First-principles data

SnSiO4 [P63mc] | DFT (PBE) | volume 22.8 Å³ per atom
TaMg [Pm-3m] | DFT (PBEsol) (remark: doubtful) | avg. Fermi velocity v_F 3.331 10⁵ m/s
Ba2LaAu3O7 [Pmmm] | DFT (PBEsol) | density of states within about 0.4 eV of the Fermi energy 0.171 states/eV per atom
PbNbO3 [Pm-3m], -3.6% (001) biaxial strain, out-of-plane dimension fixed | PET-OMAD-S (machine-learned potential) | energy difference ΔE with respect to the unstrained lattice 51.75 meV/atom | average in-plane normal stress (+ tensile, − compressive) -19.73 GPa
TiTaCoAl3 [Amm2] | WC | density of states within about 0.2 eV of the Fermi energy 0.449 states/eV per atom
TaTi2VO8 [Cm] | PBE0 | net magnetic moment μ 0.17 μ_B/atom
AlB2-type HfB2 [P6/mmm] | DFT (PBEsol) | bulk modulus B_0 262 GPa; vs measured: bulk modulus 210 GPa (298 K, derived from measured Young's and shear moduli; common value for TiB2, ZrB2 and HfB2)
Ba2CaWO6 [I4/m] | DFT (PBEsol) | calculated smallest valence-to-conduction band gap at the same k-point 2.928 eV; vs measured: band gap 3.6 eV (powder, diffuse reflectance)
TiN | DFT (r2SCAN) | volume 9.5 Å³ per atom; vs measured: volume 9.49 Å³/atom (diffraction)
RuAl [P4/mmm], in the RuNi lattice | DFT (PBE) | lowest zone-centre optic mode frequency (negative when imaginary) 265.5 cm⁻¹
InCuF2Cl2 [P4mm] | vdW-DF-cx | density of states within about 0.2 eV of the Fermi energy 0.211 states/eV per atom
cubic ZrN | DFT (PBEsol) | density of states within about 0.2 eV of the Fermi energy 0.337 states/eV per atom | avg. Fermi velocity v_F 10.09 10⁵ m/s